At the SCAN+rVV10 level, KLuO2 (R-3m) shows a computed band gap of 4.1 eV.
According to PET-OMAD-S+D3(BJ) (machine-learned potential), ordered Mg0.2Cd0.8Se (I-4) has a shear modulus (Hill average) of 12.83 GPa, a Young's modulus (Hill average) of 35.71 GPa, an elastic constant C11 of 68.58 GPa, an elastic constant C12 of 45.88 GPa, an elastic constant C13 of 50.28 GPa and an elastic constant C33 of 63.68 GPa.
According to MVS, KCaSb (P4/nmm) has a median energy of the optical transitions of 4.292 eV.
At the DFT (LDA) level, TaPt2Al (P4/mmm) shows a density of states within about 0.2 eV of the Fermi level of 0.646 states/eV per atom and a mean Fermi velocity of 4.561 10⁵ m/s.
At the HSE06+D3 level, Hf2ZrSSe5 (Cm) (+1% (001) biaxial strain) shows a longest distance from Hf to its first shell of neighbours of 2.676 Å and a strain normal to the (001) plane of -0.365 %.
According to DFT-PBEsol, ordered Cd0.25Hg0.25Zn0.5Te0.25Se0.75 (Cm) has a bulk modulus of 54 GPa.
According to WC, LiZrPdAl (F-43m) has a formation energy of -0.7 eV/atom.
At the hybrid DFT (HSE06) level, Pb3Ge2SeTe4 (R3m) (remark: doubtful: it includes the strain energy of another functional's geometry) shows a formation energy of -0.3 eV/atom.
According to DFT-PBEsol, In3Ga2As4Sb (R3m) has a lowest optical phonon at the zone centre (negative if imaginary) of 27.35 cm⁻¹.
According to PET-OMat-S (machine-learned potential), LaO2 (C2/m) has a volume of 16 Å³/atom.
At the DFT (r2SCAN) level, CdZn2STe2 (I-4m2) shows a hole mass (harmonic mean over directions) of 0.254 m_e.
According to DFT-PBEsol, ordered In0.8Ga0.2N (R3m) has an elastic constant C44 of 48.59 GPa, a Poisson's ratio (Hill average) of 0.323, a Vickers hardness (empirical estimate) of 8.592 GPa, a longitudinal speed of sound in a polycrystal of 5.664 km/s, a transverse speed of sound in a polycrystal of 2.897 km/s and an elastic Debye temperature of 394.7 K.
At the DFT (r2SCAN) level, ordered Ga0.25Al0.75As0.25Sb0.75 (R3m) shows a computed smallest direct gap of 0.613 eV.
At the DFT-PBEsol level, Ti6HfNb2In3 (Cmmm) shows a volume of 18 Å³/atom.
At the DFT (r2SCAN) level, FrNiH (Cmcm) (lattice fixed to that of FrPdH) shows a density of states within about 0.2 eV of the Fermi level of 0.506 states/eV per atom.
According to DFT-PBEsol, SnO2 (P21/c) (remark: without LO-TO splitting) has a highest zone-center phonon frequency of 655 cm-1. Measurements on SnO2 (P42/mnm) find a highest zone-centre phonon of 781 cm⁻¹ (Raman).
At the HSEsol level, scandium niobate (Cmc21) (+2.4% (001) biaxial strain) shows a computed smallest direct gap of 4.258 eV, an energy relative to the unstrained cell of 12.95 meV/atom and a mean in-plane stress, positive in tension of 6.851 GPa. When unstrained ScNbO4 (monoclinic wolframite-type, P2/c) is measured, the band gap is 4.8 eV (powder, UV-vis diffuse reflectance).
At the hybrid DFT (HSE06) level, lutetium monosilicide (Cmcm) shows a volume of 20 Å³/atom.
At the DFT (r2SCAN) level, Ba5Sb4O15 (P-3m1) (remark: doubtful: the gap is so narrow that the bands may be inverted) shows a hole mass (harmonic mean over directions) of 1.453 m_e.
At the DFT (r2SCAN) level, Cd3ZnTe4 (Amm2) (-3% uniaxial strain along [100]) shows a computed smallest direct gap of 1.057 eV.
At the PET-OMAD-S (machine-learned potential) level, CaIrGaSi (R3m) shows a volume of 19 Å³/atom.
According to PET-MAD-S 1.6 (machine-learned potential), TlHF2 (R-3m) has a volume of 19 Å³/atom.
At the DFT (r2SCAN) level, ordered Hf2Ge0.5Si0.5 (I422) shows a resistivity from phonons at 300 K (in the basal plane) of 35.81 μΩ cm, a resistivity from phonons at 300 K (along c) of 14.45 μΩ cm, an electron-phonon coupling constant λ of 0.297 and an electrons' mean free path at 300 K of 9.534 nm.
According to GW (G0W0@HSE06), ordered Ga0.5Al0.25In0.25As0.75Sb0.25 (Cm) (+2% (100) biaxial strain) has a computed band gap of 0.9 eV.
At the rVV10 level, ordered Ga0.2In0.8P0.4As0.6 (Imm2) (+1% (001) biaxial strain) shows a computed band gap of 0.0 eV.
At the DFT (r2SCAN) level, MgCu2SiS2Se2 (C2) shows a mean electron effective mass of 0.22 m_e.
At the DFT (r2SCAN) level, ordered CaAuAs0.5P0.5 (P3m1) (applied [0001]–[11-20] shear of +5.4%) (remark: without LO-TO splitting) shows a highest zone-center phonon frequency of 227 cm-1.
At the hybrid DFT (HSE06) level, MgHg2Te3 (Imm2) (at 2 GPa) shows a computed band gap of 1.1 eV.
At the PET-OMat-S (machine-learned potential) level, NiIn2 (I4/mcm) (remark: without LO-TO splitting) shows a highest zone-center phonon frequency of 193 cm-1.
According to SevenNet-0 (machine-learned potential), ReAlSn (I4mm) has a formation energy of 0.1 eV/atom.
At the DFT-PBEsol level, Pd3AgCu2 (P-3m1) (applied [11-20]–[0001] shear of +3.6%) shows a lowest optical phonon at the zone centre (negative if imaginary) of 45.56 cm⁻¹.
According to DFT (r2SCAN), Sr3AsCl3 (Pm-3m) (remark: without LO-TO splitting) has a highest zone-center phonon frequency of 179 cm-1.